Simulation summary

InGa3Al2N6 in Cm (-3% biaxial strain in the (001) plane) was studied in DFT (LDA), where its computed Eg (direct) equals 2.086 eV.

A sheet of WTaS2Te2 was studied in PET-OMat-S (machine-learned potential), where its formation energy from the elements equals -0.54 eV per atom.

Within PET-OMAD-S (machine-learned potential), GaInPAs in P3m1 is found to have a wavenumber of the lowest-lying optical phonon at the Brillouin zone centre (negative if imaginary) of 50.42 1/cm.

A two-dimensional crystal of Bi3SbS6 was studied in PW91, where its computed energy gap equals 0.88 eV.

Within WC, rock-salt GeC in Fm-3m (-1.5% biaxial strain in the (001) plane) is found to have an electronic density of states near the Fermi level (within about 0.2 eV) of 0.418 states/eV per atom and an avg. Fermi velocity vF of 6.816 10⁵ m/s.

ordered Zr0.2Ti0.8N in Immm ((001) biaxial strain, ε = -1%) was studied in PET-OMAD-S (machine-learned potential), where its strain energy Es equals 3.054 meV per atom and its mean biaxial stress (tension positive) equals -5.132 GPa.

Within SevenNet-l3i5 (machine-learned potential), tetragonal Ruddlesden–Popper La4310 is found to have an atomic volume of 12.4 Å^3/atom. As measured, La4Ni3O10 (Cmce) has a volume of 12.16 Å³/atom (diffraction).

Within PBE+U, Sn9Pd7Eu2Sr2 in P-4m2 is found to have an atomic volume of 24.4 Å^3/atom.

TiZrSn2O6 in Amm2 was studied in DFT-HSE06, where its computed Eg (direct) equals 3.173 eV.

Within DFT-r2SCAN, RuMnLiO4 in Imma is found to have a total magnetic moment per atom of 0.28 μ_B/atom.

Within DFT-PBE, AlFeNP in P3m1 (remark: not the ground state) is found to have a formation energy from the elements of 0.02 eV per atom.

Within SevenNet-0+D3(BJ) (machine-learned potential), YLaLi6As4 in P2/m is found to have an atomic volume of 17.6 Å^3/atom.